Within GGA-PBEsol, scheelite-type SmAsO<sub>4</sub> (-3.6% axial strain in the [100] direction) is found to have a largest on-site spin moment of 4.959 Bohr magnetons, an elastic strain energy of 5.910 meV/atom and a uniaxial stress (tension positive) of -4.554 GPa.
Within B3LYP, thortveitite-type Mn<sub>2</sub>V<sub>2</sub>O<sub>7</sub> (ε<sub>biax</sub> = +3% in the (100) plane) is found to have a largest on-site spin moment of 4.448 Bohr magnetons. As measured, unstrained Mn2V2O7 (alpha, triclinic, P-1) has an ordered moment of 5.19 μB (single crystal, for Mn, 4 K, single-crystal neutron diffraction refinement).
Within PBE+U, Ni2As2VO8 (P21/c) is found to have a largest on-site spin moment of 2.690 Bohr magnetons.
PdNi (Pmmn) (AFM stacking of FM (010) layers) was studied in r²SCAN, where its largest on-site spin moment equals 0.892 Bohr magnetons.
Within PBE+U, K2NiF5 (C2/m) is found to have a largest on-site spin moment of 2.300 Bohr magnetons.
Within LDA, GdAgS2 (R3m) (-3.6% biaxial strain in the (0001) plane) is found to have a largest on-site spin moment of 6.882 Bohr magnetons.
Ba2YVO6 (Fm-3m) was studied in r²SCAN, where its largest on-site spin moment equals 0.000 Bohr magnetons.
Within GGA-PBEsol, CsCl-type MnPd (ε<sub>biax</sub> = +1% in the (001) plane) (remark: doubtful: the cells may differ in a second way, such as a distortion that only some of them made, so their differences needn't come from the stated change) is found to have a largest on-site spin moment of 3.756 Bohr magnetons. Measurements on unstrained MnPd (P4/mmm) find an ordered moment of 4.4 μB (for Mn, neutron diffraction).
Within LAK, CrF<sub>3</sub> (R-3c) is found to have a largest on-site spin moment of 2.848 Bohr magnetons. Measurements on CrF3 (R-3c) find an ordered moment of 3 μB (for Cr, 4.2 K).
CuFeC<sub>2</sub>O<sub>6</sub> (R-3) (ε<sub>biax</sub> = -2.25% in the (0001) plane) was studied in PBE+D2, where its largest on-site spin moment equals 3.673 Bohr magnetons.
Within GGA-PBE, CaMn<sub>9</sub>Si<sub>2</sub> (I4<sub>1</sub>/amd) is found to have a largest on-site spin moment of 2.290 Bohr magnetons.
Within PBE0, spinel ZnCr<sub>2</sub>S<sub>4</sub> (under uniaxial strain of -1.5% in the [001] direction, other dimensions fixed) is found to have a largest on-site spin moment of 2.819 Bohr magnetons.